According to DFT-LDA, Cd at the Sb position (Cd_Sb) (9-fold site) in Ti2SiSb3 (space group No. 115) (substitution level 1/12) (remark: doubtful: it includes the strain energy of another functional's geometry) has a ΔE_sub of 1.25 eV.
According to r2SCAN meta-GGA, Cu10In5B5Se19Br (space group P1) has a maximum atom-resolved spin moment of 0.307 μB.
At the AM05 level, Ti8CuNi2Pt (space group No. 139) shows an enthalpy of formation of -0.36 eV/atom.
At the MVS level, a neutral H vacancy (V_H) in ferroelectric rubidium dihydrogen phosphate (space group No. 43) (simulation box of 32 atoms) shows a net μ_spin per cell of 1.001 μB and a maximum atom-resolved spin moment of 0.472 μB.
According to HSE06 hybrid DFT, a (010) slab of NbRhNi (space group No. 38) (3.6 Å thick film) has a computed band gap Eg of 0.00 eV.
According to DFT (PBEsol), Ni substituting for Pt in Ir3Pt (space group I4/mmm) (1 in 8) has a ΔE_sub of -0.13 eV.
At the r2SCAN meta-GGA level, the (110) surface of Sr2V2O7 (space group C2/m) (17.6 Å film) shows a conduction band minimum below the vacuum level of 2.78 eV.
According to rMS-RPBEl, the (001) surface of InGaTe3 (space group P21/c) (22.1 Å film) (remark: doubtful: it includes the strain energy of another functional's geometry) has a surface energy per unit area of 0.19 J m⁻².
According to PET-OMat-S (machine-learned potential), Rh4NiZnIn2 (space group No. 123) has a bulk elastic modulus of 169 GPa.
In the lab, undoped InSe (P63/mmc) shows a band gap of 1.34 eV (12 K, photoluminescence). According to r2SCAN+rVV10, Nb substituting for In in beta-InSe (space group P63/mmc) (1 in 16) has a computed largest Eg near the Fermi energy of 0.534 eV and a computed energy of the lowest unoccupied state relative to the highest occupied state of 0.534 eV.
At the vdW-DF3-opt1 level, Sc2BiSe (space group R-3m) shows a DOS within ~0.2 eV of EF of 0.547 states/eV per atom and an average Fermi velocity of 4.165 10⁵ m/s.
According to HSE06 hybrid DFT, Ni at the Au position (Ni_Au) in AcAuAsH (space group No. 156) (substitution level 1/8) has a computed energy of the lowest unoccupied state relative to the highest occupied state of 0.000 eV.
According to r2SCAN meta-GGA, F substituting for O (site 2 of 3) in Sn5O6 (space group P21/c) (1 in 24) has a net μ_spin per cell of 0.995 μB and a maximum atom-resolved spin moment of 0.067 μB.
At the r2SCAN meta-GGA level, Si at the Sn position (Si_Sn) in A15 niobium-tin (space group No. 223) (substitution level 1/8) shows a DOS within ~0.4 eV of EF of 1.046 states/eV per atom.
According to N12, a (110) slab of Ca3Zn2Ga (space group No. 123) (7.6 Å thick film) (remark: doubtful) has a DOS within ~0.2 eV of EF of 0.863 states/eV per atom.
At the r2SCAN meta-GGA level, C at the N position (C_N) (next to 4 Ti and 2 W) in Ti2W2N3 (space group No. 139) (substitution level 1/15) shows a ΔE_sub of 1.21 eV.
According to HSE06 hybrid DFT, magnesium orthogermanate (Mg2GeO4) (space group No. 36) has an enthalpy of formation of -2.35 eV/atom.
According to r2SCAN+SOC, Pd7SiAl8 (space group No. 227) (long dopant–dopant distance) has a DOS within ~0.4 eV of EF of 0.255 states/eV per atom.
According to r2SCAN+SOC, In at the Mo position (In_Mo) in Mo2GaC MAX phase (substitution level 1/16) (remark: doubtful: it includes the strain energy of another functional's geometry) has a ΔE_sub of 2.42 eV.
According to r2SCAN meta-GGA, Pd5Ag3 (space group No. 38) has a density of 11.31 g/cm³, a nearest-neighbor distance averaged over all atoms of 2.768 Å, a unit cell dimension a of 2.799 Å, a length of lattice vector b of 15.98 Å, a length of lattice vector c of 5.618 Å and an average distance d_avg from Pd to the 12 nearest atoms of 2.806 Å.
At the r2SCAN meta-GGA level, Mg8RhAu3 (space group No. 12) shows a density of 6.809 g/cm³, a nearest-neighbor distance averaged over all atoms of 2.747 Å, a unit cell dimension a of 9.485 Å, a length of lattice vector b of 9.482 Å, a length of lattice vector c of 5.370 Å and an angle β between the conventional lattice vectors a and c of 116.2 degrees.
At the r2SCAN meta-GGA level, a (001) slab of NbSn2 (space group No. 139) (9.3 Å thick film) shows a nearest-neighbor distance averaged over all atoms of 2.919 Å, a film thickness measured between the outermost atomic centers of 7.444 Å and a shortest interatomic distance of 2.906 Å.
According to HSE06 hybrid DFT, Mg4SiGeO8 (space group No. 216) has an enthalpy of formation of -2.69 eV/atom.
According to r2SCAN meta-GGA, a (010) slab of ThZrTiO6 (space group No. 8) (3.9 Å thick film) has a computed band gap Eg of 4.20 eV.